Computed values

| Crystal | Space group | System | Method | Result | observed |
|---|---|---|---|---|---|
| orthorhombic RhV | Cmmm | - | r²SCAN | modulus of elasticity in shear 99.2 GPa; Young's modulus 260 GPa | - |
| tetragonal BeZnGe2N4 | I-4 | - | r2SCAN+rVV10 | magnetization M 0.00 μ_B/atom | - |
| Na2Nb3Tc3Te6 | Pm | - | r2SCAN+rVV10 | cell volume per atom 24.6 Å3/atom | - |
| Hf3ZrN4 | Pm-3m | - | PBE | heat of formation -1.67 eV/atom | - |
| monoclinic NbCs2Te3 | C2/m | - | PBE | ρ 4.65 g/cm^3; energy above the convex hull of competing phases -18 meV atom⁻¹; E_coh 3.41 eV/atom | - |
| rhombohedral ScBiK2Te4 | R-3m | - | HSE06 | magnetization M 0.00 μ_B/atom | - |
| tetragonal Rh2NiCuTe2 | P-4m2 | - | r²SCAN | magnetization M 0.00 μ_B/atom | - |
| cubic PbPdLi2 | F-43m | - | r²SCAN | cell volume per atom 16.9 Å3/atom | - |
| monoclinic Co2O5SeCl | P21/m | - | r2SCAN+U | heat of formation -0.93 eV/atom | - |
| orthorhombic ZnPtEr | Pnma | - | r²SCAN | heat of formation -1.08 eV/atom | - |
| Mn2UO6 | C2/m | - | r2SCAN+U | cell volume per atom 11.7 Å3/atom | - |
| rhombohedral LaKO2 | R-3m | gap: HSE06, wavelength: 589, thickness: 500 | r2SCAN with independent particles and HSE06's gap, at long wavelengths | long-wavelength refractive index (IPA) 1.84; zero-frequency birefringence at the independent-particle level 0.092 | - |
| monoclinic ReTiCa2O6 | C2/m | - | r²SCAN | cell volume per atom 11.5 Å3/atom | - |
| monoclinic ZnLi2SiO4 | Pc | - | r²SCAN | ρ 3.49 g/cm^3; energy above the convex hull of competing phases -39 meV atom⁻¹; E_coh 5.08 eV/atom | - |
| trigonal ZrNdB2S | P3m1 | - | PBE | bulk elastic modulus 142 GPa | - |
| hexagonal AcKPoTe | P-6m2 | - | r2SCAN+rVV10 | ρ 5.83 g/cm^3; energy above the convex hull of competing phases 54 meV atom⁻¹; E_coh 4.00 eV/atom | - |
| cubic TlNaCs2F6 | Fm-3m | - | r²SCAN | magnetization M 0.00 μ_B/atom | - |
| hexagonal ZnEuSi | P63/mmc | - | r²SCAN | maximum local moment m_max 6.80 μ_B; magnetization 1.24 T; absolute value of the spin polarization at E_F 93 %; energy advantage of parallel spin alignment over the best alternative arrangement 22 meV per magnetic atom | - |
| calcite-type AlBO3 | R-3c | - | PET-OMAD, quasi-harmonic to first order (on a structure that the potential relaxed and DFT didn't) | α_L (directional avg., 300 K, ML potential) 6.1 ×10⁻⁶ K⁻¹; mean linear thermal expansion coefficient from 300 to 1000 K predicted by a machine-learning potential 8.3 ×10⁻⁶ K⁻¹; average Grüneisen parameter at 300 K from a machine-learning potential 1.22; linear thermal expansion coefficient along the a axis at 300 K from a machine-learning potential 6.1 ×10⁻⁶ K⁻¹; linear thermal expansion coefficient along the b axis at 300 K from a machine-learned potential 6.1 ×10⁻⁶ K⁻¹; thermal expansion coefficient along the c axis at 300 K from a machine-learned potential 6.3 ×10⁻⁶ K⁻¹ | - |
| monoclinic HgLi4S3 | C2/m | - | r²SCAN | heat of formation -1.17 eV/atom | - |
| monoclinic MnLaO3 | C2/c | - | r2SCAN+U | heat of formation -3.01 eV/atom | MnLaO3 (Pnma): formation enthalpy = -2.954 eV/atom (298.15 K, experimental standard enthalpy) |
| orthorhombic CuAgS | Pnma | - | r²SCAN | bulk elastic modulus 48 GPa | - |
| orthorhombic BeBF5 | P212121 | - | r²SCAN | cell volume per atom 13.5 Å3/atom | - |
| Sr3MnN3 | P63/m | - | r²SCAN | ρ 4.49 g/cm^3; energy above the convex hull of competing phases -35 meV atom⁻¹; E_coh 4.17 eV/atom; DOS at E_F 0.46 per eV per atom | - |